Calculated properties

PbVO2S (space group P4/mmm), at 6 GPa by PBE -> lattice constant a 3.866 Å, lattice constant c 4.787 Å, density 7.479 g/cm³, mean distance to the nearest neighbour 2.185 Å, shortest distance from Pb to its first shell of neighbours 2.734 Å, longest distance from Pb to its first shell of neighbours 2.734 Å
trigonal MoN2W (space group P3m1), (0001) plane strained biaxially by +1.5% by LDA -> lattice constant a 2.867 Å, lattice constant c 11.25 Å, density 12.77 g/cm³, mean distance to the nearest neighbour 2.149 Å, shortest distance from N to its first shell of neighbours 2.126 Å, longest distance from N to its first shell of neighbours 2.227 Å
orthorhombic Pb7S4Se4Sn (space group Cmmm), (100) plane strained biaxially by -1% by PBEsol -> lattice constant a 8.519 Å, lattice constant b 16.72 Å, lattice constant c 5.950 Å, density 7.888 g/cm³, mean distance to the nearest neighbour 2.961 Å, shortest distance from Pb to its first shell of neighbours 2.975 Å
Li4MoCrO8 (space group Amm2), -2.4% uniaxial strain along [010] by PBEsol -> lattice constant a 6.295 Å, lattice constant b 5.667 Å, lattice constant c 8.639 Å, density 3.273 g/cm³, mean distance to the nearest neighbour 1.785 Å, shortest distance from O to its first shell of neighbours 1.641 Å
tetragonal HfO8Zr3 (space group P-42m) by PBEsol -> lattice constant a 5.061 Å, lattice constant c 5.165 Å, density 7.284 g/cm³, mean distance to the nearest neighbour 2.066 Å, shortest distance from Hf to its first shell of neighbours 2.050 Å, longest distance from Hf to its first shell of neighbours 2.050 Å
monoclinic IrPt3Si4 (space group Pm), -1% strain applied along the [001] axis by PBEsol -> lattice constant a 5.480 Å, lattice constant b 3.608 Å, lattice constant c 5.890 Å, density 12.69 g/cm³, mean distance to the nearest neighbour 2.405 Å, shortest distance from Ir to its first shell of neighbours 2.394 Å
monoclinic O4SiSn (space group C2), (001) plane strained biaxially by -3% by PBE -> lattice constant a 5.160 Å, lattice constant b 9.146 Å, lattice constant c 9.118 Å, density 3.255 g/cm³, mean distance to the nearest neighbour 1.708 Å, shortest distance from Si to its first shell of neighbours 1.621 Å
rhombohedral Cl2ILi (space group R-3m) by PBE+D3(BJ) -> lattice constant a 6.683 Å, lattice constant c 9.622 Å, density 2.741 g/cm³, mean distance to the nearest neighbour 2.332 Å, shortest distance from Li to its first shell of neighbours 2.258 Å, longest distance from Li to its first shell of neighbours 2.258 Å
V2MoP12 (space group C2/c) by PBE -> lattice constant a 16.32 Å, lattice constant b 5.876 Å, lattice constant c 10.79 Å, β of the conventional cell 115.4 °
wurtzite CdTe (space group P63mc), +1% uniaxial strain along [1-100] by PBEsol -> lattice constant a 4.598 Å, lattice constant c 7.478 Å, density 5.865 g/cm³, mean distance to the nearest neighbour 2.803 Å, shortest distance from Te to its first shell of neighbours 2.803 Å, longest distance from Te to its first shell of neighbours 2.808 Å [measured: unstrained CdTe (P63mc): a = 4.57, c = 7.47 Å; unstrained CdTe (wurtzite, P63mc): density = 5.9 g/cm³ (300 K)]
orthorhombic MoNbO5 (space group Amm2), (010) plane strained biaxially by +2% by PBEsol -> lattice constant a 3.871 Å, lattice constant b 3.786 Å, lattice constant c 13.12 Å, density 4.643 g/cm³, mean distance to the nearest neighbour 1.903 Å, shortest distance from O to its first shell of neighbours 1.815 Å
rhombohedral Cd4NiSe5 (space group R3m), pressure: 2 GPa by PBEsol -> lattice constant a 4.133 Å, lattice constant c 50.91 Å, density 5.973 g/cm³, mean distance to the nearest neighbour 2.512 Å, mean distance from the Ni site to its 4 nearest neighbours 2.380 Å
SrHfSb6 (space group Cm), at 3 GPa by PBE -> lattice constant a 9.177 Å, lattice constant b 8.431 Å, lattice constant c 5.845 Å, density 7.625 g/cm³, mean distance to the nearest neighbour 2.980 Å, shortest distance from Hf to its first shell of neighbours 2.962 Å
monoclinic GeO6Si2 (space group C2), (001) plane strained biaxially by +2% by PBEsol -> lattice constant a 8.841 Å, lattice constant b 5.029 Å, lattice constant c 5.475 Å, density 3.067 g/cm³, mean distance to the nearest neighbour 1.639 Å, shortest distance from Ge to its first shell of neighbours 1.741 Å
trigonal Al2Ga4N3P3 (space group P3m1), (0001) plane strained biaxially by +1% by PBEsol -> lattice constant a 3.515 Å, lattice constant c 17.22 Å, density 4.217 g/cm³, mean distance to the nearest neighbour 2.068 Å, shortest distance from Al to its first shell of neighbours 1.885 Å, longest distance from Al to its first shell of neighbours 2.081 Å
monoclinic NbP2Ta (space group C2) by PBEsol -> lattice constant a 4.685 Å, lattice constant b 11.29 Å, lattice constant c 9.371 Å, density 9.002 g/cm³, mean distance to the nearest neighbour 2.513 Å, β of the conventional cell 90.00 °
monoclinic AlAsGaN (space group Pm) by PBEsol -> lattice constant a 5.796 Å, lattice constant b 3.557 Å, lattice constant c 6.191 Å, density 4.831 g/cm³, mean distance to the nearest neighbour 2.061 Å
orthorhombic LuN3Sc2 (space group Immm), +1.6% strain applied along the [001] axis by PBE -> lattice constant a 3.247 Å, lattice constant b 4.598 Å, lattice constant c 9.922 Å, density 6.880 g/cm³, mean distance to the nearest neighbour 2.279 Å, shortest distance from N to its first shell of neighbours 2.269 Å
rhombohedral graphite (C) (space group R-3m), +1.5% biaxial strain in the (0001) plane by rev-vdW-DF2 -> lattice constant a 2.503 Å, lattice constant c 10.00 Å, density 2.206 g/cm³, mean distance to the nearest neighbour 1.445 Å, shortest distance from C to its first shell of neighbours 1.445 Å, longest distance from C to its first shell of neighbours 1.445 Å [measured: unstrained C (phase not stated): density = 2.26 g/cm³ (293 K); unstrained C (β graphite, R-3m): a = 2.461, c = 10.064 Å]
orthorhombic AsBrSn2 (space group Amm2), -3% strain applied along the [100] axis by rev-vdW-DF2 -> lattice constant a 4.128 Å, lattice constant b 4.407 Å, lattice constant c 12.07 Å, density 5.933 g/cm³, mean distance to the nearest neighbour 2.842 Å, shortest distance from As to its first shell of neighbours 2.649 Å
rhombohedral FeIrLi2O4 (space group R-3m), pressure: 6 GPa by PBE (remark: doubtful: the run may have ended in a false, metastable or unconverged electronic or spin state) -> lattice constant a 2.978 Å, lattice constant c 28.12 Å, density 7.519 g/cm³, mean distance to the nearest neighbour 2.054 Å, shortest distance from Fe to its first shell of neighbours 2.010 Å, longest distance from Fe to its first shell of neighbours 2.010 Å
monoclinic LN (space group P2_1/c), -2.25% strain applied along the [100] axis by PBEsol -> lattice constant a 6.060 Å, lattice constant b 8.246 Å, lattice constant c 9.452 Å, density 4.159 g/cm³, mean distance to the nearest neighbour 1.900 Å, shortest distance from Li to its first shell of neighbours 1.890 Å [measured: unstrained LiNbO3 (R3c): density = 4.64 g/cm³ (298 K)]
TaMoIr3Co3 (space group Amm2), +1.5% biaxial strain in the (010) plane by PBEsol -> lattice constant a 4.325 Å, lattice constant b 5.316 Å, lattice constant c 9.290 Å, density 16.02 g/cm³, mean distance to the nearest neighbour 2.576 Å, shortest distance from Co to its first shell of neighbours 2.505 Å
TaNbN2 (space group P-6m2) by PBEsol -> lattice constant a 2.951 Å, lattice constant c 5.534 Å, density 12.01 g/cm³, mean distance to the nearest neighbour 2.192 Å